How well do first-principles methods describe Na2Ba3Cr4F20 (P21/c)?

Volume. Calculations give 14.04 Å³/atom with r2SCAN+U. Measurements give 14.05 Å³/atom (diffraction).